hafnium cobalt silicide (HfCo2Si2) (space group I4/mmm) was studied in r2SCAN, where its net transport spin polarization along the majority-spin direction equals 0.00 %, its minimum plasma energy ħω_p over all directions equals 3.78 eV, its largest principal value of the plasma frequency tensor equals 5.68 eV, its ρλ equals 12.8 10⁻¹⁶ Ω m², its ρλ along the best axis equals 8.5 10⁻¹⁶ Ω m² and its (ρλ)_max (worst axis) equals 17.2 10⁻¹⁶ Ω m². MoNb2O14S2 (space group R-3) was studied in HSE06, where its calculated minimum direct energy gap equals 2.80 eV and its calculated energy gap including spin-orbit interaction equals 2.75 eV. In the lab, FeNiSb6 (alloy, Im-3) shows a band gap of 0.16 eV (approximate). Within HSE06, iron nickel antimonide (FeNiSb6) (space group Pn-3) is found to have a calculated energy gap of 0.0 eV. Mg2HfSn3I14 (space group P1) was studied in G0W0 from r2SCAN (with r2SCAN's spin-orbit coupling added), where its minimum vertical band gap from one-shot GW with spin-orbit coupling equals 3.08 eV and its lowest direct bandgap relative to the fundamental bandgap (one-shot GW with spin-orbit interaction) equals 0.04 eV. Within r2SCAN, O7SeV2 (space group P212121) is found to have a volumetric mass density of 2.95 g/cm³, a ΔE vs. competing phases of 54 meV per atom and a cohesive energy of 5.08 eV atom⁻¹. Within r2SCAN+rVV10, the La-Ga compound La5Ga12 (space group R-3m) is found to have an enthalpy of formation of -0.7 eV atom⁻¹. Ba2Bi2O5 (space group P21/c) was studied in r2SCAN+rVV10, where its rigidity modulus equals 27 GPa and its elastic modulus (E) equals 69 GPa. The (001) surface of Na3LiCd4Al4P8 (space group P1) was studied in r2SCAN (remark: may be polar), where its surface energy σ equals 0.5 J m-2.